DFT results

| crystal | space group | system | method | volume [Å³/atom] | experimental value |
|---|---|---|---|---|---|
| Ca3In4O9 | R32 | - | DFT (PBEsol) | 13.8 | - |
| body-centered cubic Mo | - | (111) plane strained biaxially by -0.75% | spline MEAM (force field) | 15.8 | unstrained Mo (Im-3m): volume = 15.58 Å³/atom (diffraction) |
| Ag5Au2 | C2/m | (100) plane strained biaxially by +2% | DFT (PBEsol) | 16.9 | - |
| Al8CoNiRh6 | I4/mmm | (001) plane strained biaxially by -1.5% | HSE06 hybrid DFT | 12.5 | - |
| PoZn | F-43m | - | HSE06 hybrid DFT | 32.1 | volume = 31.39 Å³/atom (diffraction) |
| Zr2MnCu | Immm | +1.5% biaxial strain in the (001) plane | SG4 | 16.4 | - |
| CdMg2Ni | Fm-3m | - | r2SCAN meta-GGA | 16.9 | - |
| COSe | R3m | - | rVV10 | 22.3 | - |
| LiRhTaTl | F-43m | - | r2SCAN meta-GGA | 16.0 | - |
| C4H11NO2Te | Pmn21 | - | rVV10 | 9.2 | - |
| CaCu4In2Sn | R-3m | - | DFT (PBEsol) | 18.9 | - |
| stannite CdCu2S4Sn | - | under uniaxial strain of +0.5% in the [100] direction | HSE06 hybrid DFT | 21.5 | - |
| Ag4Al5Ni | P3m1 | (0001) plane strained biaxially by -1% | r2SCAN meta-GGA | 15.4 | - |
| AsB2Bi | R3m | - | DFT (PBEsol) | 16.8 | - |
| CsF5NiRb | Imm2 | - | DFT (PBEsol) | 19.9 | - |
| CoFe5Rh2 | I4/mmm | - | MACE-MPA-0 (machine-learned potential) | 12.8 | - |
| CdHgSTe | P3m1 | (11-20) plane strained biaxially by +1.5% | r2SCAN meta-GGA | 30.8 | - |
| Co2Cu2MoTi3 | P4mm | - | DFT (PBEsol) | 13.2 | - |
| Mg3Y4Sn | R-3m | -2.4% uniaxial strain along [11-20] | PET-OMAD-S (machine-learned potential) | 25.7 | - |
| C6H6N2O2 | Pna21 | pressure: 4 GPa | r2SCAN+D3(BJ) | 7.7 | C6H6N2O2 (Pna21) at ambient pressure: volume = 9.22 Å³/atom (100 K, diffraction) |
| As2BiGa4N | R3m | - | DFT (PBEsol) | 21.7 | - |
| NbPt | Pm-3m | - | DFT (PBEsol) | 16.5 | - |
| α-F2Kr | - | pressure: 0.5 GPa | r2SCAN+D3(BJ) | 17.4 | - |
| SnTa3 | Pm-3n | - | r2SCAN meta-GGA | 18.5 | volume = 18.36 Å³/atom (diffraction) |
| Ag3CuSr4Zn2 | Cm | (001) plane strained biaxially by -1% | DFT (PBEsol) | 25.1 | - |
| C3Hf5TaV | P3m1 | - | r2SCAN meta-GGA | 16.1 | - |
| Ag4Pd5 | I4/m | - | DFT (PBEsol) | 15.5 | - |
| BaCu2Pt3 | P6/mmm | under uniaxial strain of -1.2% in the [0001] direction | r2SCAN+SOC | 17.9 | - |
| AuY4Zn | P4/mmm | - | r2SCAN meta-GGA | 26.9 | - |
| BaIn2Te4 | I422 | - | HSE06 hybrid DFT | 38.3 | - |
| FeTe | Cmcm | - | DFT (PBEsol) | 16.7 | FeTe (P63/mmc): volume = 17.67 Å³/atom (diffraction) |
| RuI3 | R-3 | - | r2SCAN+rVV10 | 31.9 | - |